tetragonal beryllium sulphate, at 8 GPa / HSE06@PBE / theoretical smallest direct gap: 9.997 eV
cobalt aluminum oxide spinel / DFT (PBE) / theoretical smallest direct gap: 1.148 eV [measured: CoAl2O4 (Fd-3m): band gap 3.9 eV (powder, nanostructure, diffuse reflectance)]
trigonal Cd₄Mg₂S₃Se₃ (P3̄m1) / DFT (r2SCAN) / theoretical smallest direct gap: 0.674 eV
monoclinic ordered GeS₀.₂₅Se₀.₂₅Te₀.₅ (Pm) / rev-vdW-DF2 / theoretical smallest direct gap: 0.499 eV
BiSb₃Te₆, 2D slab / hybrid DFT (HSE06) / theoretical smallest direct gap: 1.239 eV
Tl3AsO3 (R3m) / TPSS / theoretical smallest direct gap: 2.085 eV
trigonal Sc₂Ge₂Te₅ (P3̄m1), +2.4% biaxial strain in the (0001) plane, other dimensions held / hybrid DFT (HSE06) / theoretical smallest direct gap: 1.126 eV
tetragonal Na₃NbO₈ (I4̄2m) / DFT (PBEsol) / theoretical smallest direct gap: 2.753 eV
GaBP2 (R3m), +0.5% uniaxial strain along [0001] / HSE06@PBE / theoretical smallest direct gap: 2.123 eV
tetragonal perovskite lead titanium oxide, +1.5% uniaxial strain along [110] / PBEsol0 / theoretical smallest direct gap: 4.596 eV
marcasite-type ruthenium diarsenide / DFT (PBE) / theoretical smallest direct gap: 0.772 eV
cubic tungstic oxide / B3PW91 / theoretical smallest direct gap: 3.158 eV [measured: WO3 (P21/c): smallest direct gap 3.5 eV (direct optical gap, photoelectrochemical)]
monoclinic Ga₂AlBAs₄ (Pm) / PBE+D3(BJ) / theoretical smallest direct gap: 0.688 eV
SI (Aea2), on the lattice of SBr / HSE06@PBE / theoretical smallest direct gap: 2.206 eV
orthorhombic tantalum(V) oxide (Ta₂O₅) (Pbam), +3.6% shear strain between [100] and [010] / HSE06@PBE / theoretical smallest direct gap: 4.797 eV [measured: unstrained Ta2O5 (Amm2): band gap 4.0 eV (powder, diffuse reflectance)]
Cs2TlBiCl6 (Fm-3m) / PW91 / theoretical smallest direct gap: 2.191 eV
WSeTe (P-6m2), +1% biaxial strain in the (0001) plane / HSE06@PBE / theoretical smallest direct gap: 0.931 eV
vacancy-ordered double perovskite cesium hexachlorotitanate, at 4 GPa / DFT (r2SCAN) / theoretical smallest direct gap: 2.537 eV
rhombohedral SrAl₂B₂S₇ (R32) / hybrid DFT (HSE06) / theoretical smallest direct gap: 3.549 eV
tetragonal ordered Ba₀.₅Sr₀.₅HfO₃ (P4/mmm) / DFT (PBEsol) / theoretical smallest direct gap: 3.837 eV
β-tin(IV) nitride (P6₃/m) / PBE0@PBE / theoretical smallest direct gap: 1.989 eV [measured: Sn3N4 (γ, spinel, Fd-3m): band gap 1.55 eV]
rhombohedral ZrSiC₂ (R3m), +1.2% biaxial strain in the (0001) plane / DFT (PBEsol) / theoretical smallest direct gap: 1.019 eV
W3MoSe8 (Imm2), -1.5% biaxial strain in the (010) plane / GFN1-xTB (tight binding) / theoretical smallest direct gap: 1.391 eV
trigonal aluminium sulphide (Al₂S₃) (P3̄m1) / GW (G0W0@PBE) / theoretical smallest direct gap: 2.893 eV [measured: Al2S3 (α, P61): band gap 4.1 eV (300 K)]
trigonal Ga₂AlP₂As (P3m1) / DFT (LDA) / theoretical smallest direct gap: 1.069 eV
cubic ordered Si₀.₆₂₅Ge₀.₃₇₅ (P4̄3m), +2.4% biaxial strain in the (111) plane / GW (G0W0@PBE) / theoretical smallest direct gap: 0.767 eV
monoclinic Ge₂N₂O (Cc) / HSE03 / theoretical smallest direct gap: 3.976 eV
La2Cl3Br3 (Pm), +5.4% shear strain between [010] and [001] / PW91 / theoretical smallest direct gap: 3.300 eV
rhombohedral K₄ZnP₂ (R3̄m), +3% biaxial strain in the (0001) plane / DFT (PBEsol) / theoretical smallest direct gap: 0.958 eV
antifluorite sodium selenide (Fm3̄m), +2% uniaxial strain along [001] / HSE06@PBE / theoretical smallest direct gap: 2.804 eV
monoclinic ordered Si₀.₅Ge₂.₅N₄ (Pm), -0.75% uniaxial strain along [001] / HSE06@PBE / theoretical smallest direct gap: 4.051 eV
In2GaAlS6 (Cm) / HSE06@PBE / theoretical smallest direct gap: 2.552 eV